DFT results

Q: What does RPBE give for CaF2-type CoSi<sub>2</sub> (under uniaxial strain of -3% in the [001] direction)?
A: The D(E) averaged from about 0.2 eV below to about 0.2 eV above E<sub>F</sub> is 0.356 states/eV per atom, the mean Fermi speed is 7.194 10⁵ m/s, the intraband plasma frequency ω<sub>p</sub> (isotropic average) is 6.314 eV, the ω<sub>p</sub> (basal plane) is 6.417 eV, the c-axis Drude plasma frequency is 6.102 eV and the product of resistivity and electron mean free path, averaged over directions is 9.343 10⁻¹⁶ Ω m².
Experimentally, unstrained CoSi2 (Fm-3m) has a plasma energy of 5.8 eV (optical).

Q: What does PBEsol give for Na<sub>2</sub>HF (space group P4/mmm, No. 123)?
A: The v<sub>t</sub> (polycrystal) is 3.469 km/s and the θ<sub>D</sub> from the mean sound velocity is 486.4 K.

Task: estimate the PBEsol result for CoCuAl2 (space group Fm-3m).
Answer: D(E) averaged from about 0.2 eV below to about 0.2 eV above E<sub>F</sub> 0.513 states/eV per atom, mean Fermi speed 5.535 10⁵ m/s, G<sub>H</sub> 70.14 GPa, Hill-averaged Young's modulus 183.8 GPa, elastic modulus C<sub>11</sub> 202.7 GPa and elastic modulus C<sub>12</sub> 141.0 GPa

Q: What does r2SCAN give for K<sub>2</sub>O<sub>6</sub>BrCl (space group R3m, No. 160) (remark: doubtful)?
A: The formation enthalpy is -0.77 eV per atom.

Task: estimate the GW (G0W0 from PBEsol) result for cristobalite-type BAsO<sub>4</sub>.
Answer: theoretical band gap E<sub>g</sub> 7.69 eV

Task: estimate the PBEsol result for tetragonal Pt<sub>2</sub>Si ((001)-plane biaxial strain: +3%, cell clamped out of plane).
Answer: lowest zone-centre optic mode frequency (negative when imaginary) 126.3 cm⁻¹, phonon-limited in-plane resistivity ρ<sub>ab</sub> at room temperature 6.313 μΩ·cm, phonon-limited electrical resistivity ρ<sub>c</sub> at room temperature 5.126 μΩ·cm, dimensionless electron–phonon coupling λ<sub>el</sub>-ph 0.326 and conduction-electron mean free path at room temperature 28.14 nm
As measured, Pt2Si (I4/mmm) has a resistivity of 35.2 μΩ cm (film, 295 K, four-point probe).

Q: What does PET-OMAD-S (machine-learned potential) give for NaAlSi (sodium aluminum silicide) (space group P4/nmm, No. 129) (remark: without LO-TO splitting)?
A: The highest-frequency Γ mode without LO–TO splitting is 393 cm⁻¹.

Task: estimate the PBEsol result for NaNCO (space group R3m, No. 160).
Answer: elastic modulus C<sub>44</sub> 0.50 GPa